DFT results

DFT-HSE06 predicts that B1 K3 N2 (space group Pnnm, #58) has a computed electronic band gap of 2.98 eV.

DFT-r2SCAN gives Ba1 O5 Pd1 Y2 (space group P4/mbm, #127) a mean atomic volume of 13.9 Å³/atom. Experimentally, Ba1 O5 Pd1 Y2 (P4/mbm) has a volume of 13.78 Å³/atom (diffraction).

DFT-r2SCAN gives Hf2SnN MAX phase (space group P63/mmc, #194) a bulk resistivity at room temperature of 18.0 μΩ·cm.

r²SCAN, averaged at 300 K predicts that Cu1 I1 (space group P63/mmc, #194) has an average hole effective mass of 2.13 m0. Measurements on Cu1 I1 (γ, F-43m) find a hole mass of 1.4 m_e.

r²SCAN, of the electrons alone, at long wavelengths gives Ca2 Cu1 Li1 P2 (space group Pnma, #62) a refractive index of 3.034 and a n_max − n_min of 0.027.

r²SCAN+rVV10 gives Cs4PdAu2H12 (space group P4/mmm) a formation energy from the elements of -0.27 eV atom⁻¹.

DFT-r2SCAN predicts that B6 Fe2 Th1 (space group Immm, #71) (NSP calculation) has a computed electronic band gap of 0.00 eV.

anisotropic Eliashberg theory in PBEsol gives LiYPd2As2 (space group P63/mmc) an anisotropic Eliashberg Tc of 2.3 K.

r²SCAN+rVV10 predicts that O6 Rb1 Te2 Tl3 (space group P63/m, #176) has a density ρ of 7.37 g cm⁻³, an energy relative to competing phases of -6 meV/atom and a cohesive energy of 3.68 eV atom⁻¹.

G0W0 with spin-orbit coupling predicts that TlCaCl3 (space group Pnma) has a computed electronic band gap of 6.56 eV.

r²SCAN+rVV10 predicts that B6 O10 Sr1 (space group Cm, #8) has a mean atomic volume of 14.4 Å³/atom.

DFT-r2SCAN gives Cu4 Hf1 S4 (space group I-42m, #121) a high-frequency dielectric constant of 7.76.

DFT-r2SCAN gives B1 Ga1 P2 (space group R3m, #160) a mean atomic volume of 15.8 Å³/atom.

an independent-particle absorption spectrum (r²SCAN+rVV10, shifted to HSE06's gap) gives Au1 Br3 K1 (space group C2/m, #12) a computed absorption onset relative to the band gap of 0.04 eV.

DFT-r2SCAN gives Cu2 S3 Si1 (space group Imm2, #44) a density ρ of 3.99 g cm⁻³, an energy relative to competing phases of 17 meV/atom and a cohesive energy of 4.09 eV atom⁻¹. Experiment gives Cu2 S3 Si1 (tetragonal) a density of 3.63 g/cm³ (300 K, low-temperature allotrope).

r²SCAN+rVV10 gives Na3PaTe4 (space group Cmmm) a formation energy from the elements of -1.09 eV atom⁻¹.

r²SCAN, at 300 K with vibrations gives Dy1 Ga2 Pt3 (space group P63/mmc, #194) a V(300 K) from r2SCAN with phonon contributions of 17.23 Å³/atom.

DFT-HSE06 predicts that Ag1 F5 Ge1 (space group I-4, #82) has a computed smallest direct gap of 4.25 eV.

r²SCAN+rVV10 predicts that Li2 Se2 Zn1 (space group P2/m, #10) has a magnetization M of 0.00 μB/atom.

DFT-r2SCAN predicts that Ni2AlSi (space group P21) has a formation energy from the elements of -0.57 eV atom⁻¹.

DFT-HSE06 gives Ba1 Hf1 P2 (space group R-3m, #166) a mean atomic volume of 24.5 Å³/atom.

DFT-PBEsol gives Cd2 Pd1 Sr1 (space group Cmcm, #63) (wavelength: 532, thickness: 10) a chroma √(a*² + b*²) of 11, a flat-surface absorptance averaged over the solar spectrum of 33 %, a visible light transmission (VLT) at 10 nm film thickness of 41 %, a hyperbolic bandwidth of 0.00 eV and an absolute reflectance anisotropy between polarizations at 532 nm of 11 points.

DFT-r2SCAN predicts that TmZn2 (space group Imma) has an orientationally averaged coefficient of linear thermal expansion αL at 300 K from fully quasiharmonic r²SCAN calculations of 16.0 ppm/°C, a percentage of the positive CTE contribution offset by negative-Grüneisen modes at 300 K (r2SCAN) of 0.0 % and an Eα² at 300 K (Young's modulus E, mean linear CTE α from r2SCAN) of 27.3 J/(m³ K²).

r²SCAN+rVV10 gives Sr2Pb2BrCl7 (space group Pm) a formation energy from the elements of -2.13 eV atom⁻¹.

PBEsol, Reuss's bound at 300 K predicts that Al1 Pb3 Zr5 (space group P63/mcm, #193) has a BR (300 K, PBEsol) of 104.8 GPa.

r²SCAN+rVV10 gives Cl4 I2 Rb2 Te1 (space group I4/m, #87) a lowest optical phonon frequency at Γ of 31 cm⁻¹ and a highest Γ-point phonon frequency including LO–TO splitting of 277 cm⁻¹.

DD-r²SCANH with spin-orbit coupling predicts that Hg1 I2 O2 Pb2 (space group C2/m, #12) has a computed electronic band gap of 2.66 eV.

linear response in PBEsol predicts that Be1 Cu1 Ge2 Li4 (space group P-6m2, #187) has an EPC constant λ of 0.34.

r²SCAN+D4 gives Cd1 Cl2 (space group R-3m, #166) an ω_max(Γ) without LO-TO splitting of 230 cm⁻¹, a ν (strongest Raman line) of 230 cm⁻¹, a Raman efficiency of the most intense line above 50 cm⁻¹ of 256.0 10⁻⁹ per cm and steradian, a differential Raman cross-section per unit volume summed over all non-LO lines above 50 cm⁻¹ of 379.3 10⁻⁹ per cm and steradian and a Raman peak area ratio A_strongest/A_total for non-LO modes above 50 cm⁻¹ of 67 %.

DFT-r2SCAN gives I1 S1 Sb1 (space group Pnma, #62) an electron effective mass of 0.38 m0.

DFT-r2SCAN gives In1 Re1 Zr2 (space group P4/mmm, #123) a magnetization M of 0.00 μB/atom.

DFT-r2SCAN predicts that Al1 F6 Li3 (space group Fm-3m, #225) has a high-frequency dielectric constant of 1.93.